Task: estimate the HISS result for Al2Ga3N4P (space group R3m).
Answer: volume 12 Å³ per atom

Q: What does OFR2 give for CuIr2Ta (space group I4/mmm) (biaxially strained by -0.8% in the (001) plane)?
A: The volume is 14 Å³ per atom.

Q: What does PET-OMAD-S+D3(BJ) (machine-learned potential) give for tetragonal PbTiO3 (space group P4mm) (+1% biaxial strain in the (100) plane)?
A: The volume is 12 Å³ per atom.
In the lab, unstrained PbTiO3 (P4mm) shows a volume of 12.66 Å³/atom (90 K, diffraction).

Q: What does r2SCAN give for MgZn3SeTe3 (space group Pmm2)?
A: The volume is 28 Å³ per atom.